Within PBEsol, Mg2Zn2S3Te [Amm2] (external pressure of 4 GPa) (remark: doubtful) is found to have a mean electronic relative permittivity of 5.776 and a long-wavelength refractive index (mean over directions) of 2.403. Within LDA, BaSr2CaO4 [Cmmm] is found to have a mean electronic relative permittivity of 4.029 and a long-wavelength refractive index (mean over directions) of 2.007. Within r2SCAN+D3(BJ), GaPOSeS2 [P1] is found to have a mean electronic relative permittivity of 4.707 and a long-wavelength refractive index (mean over directions) of 2.170. SbAsN6 [R3] (+1.5% uniaxial deformation along [11-20]) was studied in EV93 (remark: doubtful), where its mean electronic relative permittivity equals 9.218 and its long-wavelength refractive index (mean over directions) equals 3.036. Within r2SCAN, Ba4SbI4Cl [Immm] (remark: doubtful: differences from other cells or methods may come from unequal k-meshes, smearings or other settings) is found to have a mean electronic relative permittivity of 4.169. MgAl2S4 [P-42m] was studied in r2SCAN, where its mean electronic relative permittivity equals 4.191, its long-wavelength refractive index (mean over directions) equals 2.047 and its birefringence (extraordinary less ordinary index) equals -0.070. In2SnS5 [P1] was studied in r2SCAN, where its mean electronic relative permittivity equals 4.987 and its long-wavelength refractive index (mean over directions) equals 2.233. wurtzite-kesterite Ag2ZnSnS4 was studied in r2SCAN+D3(BJ)-ATM (remark: doubtful), where its mean electronic relative permittivity equals 6.554 and its long-wavelength refractive index (mean over directions) equals 2.560. RbTlSiSe3 [P1] was studied in PBEsol, where its mean electronic relative permittivity equals 6.089 and its long-wavelength refractive index (mean over directions) equals 2.468. Measurements on KNaNb2O6 (alloy, Amm2) find an electronic permittivity of 4.8 (99% dense, 295 K, oscillator fit to infrared reflectivity and THz spectra). Measurements on Na0.5K0.5NbO3 (alloy, Amm2) find a refractive index of 2.247 (film, at 670 nm, in the basal plane, 298 K, waveguide refractometry). Within PBEsol, KNaNb2O6 [Pm] is found to have a mean electronic relative permittivity of 5.464 and a long-wavelength refractive index (mean over directions) of 2.338. Within HLE16, GaB2P3 [P3m1] is found to have a mean electronic relative permittivity of 8.804 and a long-wavelength refractive index (mean over directions) of 2.967. MgZnTiSnO6 [R3] was studied in PBEsol, where its mean electronic relative permittivity equals 4.888, its long-wavelength refractive index (mean over directions) equals 2.211 and its birefringence (extraordinary less ordinary index) equals -0.215.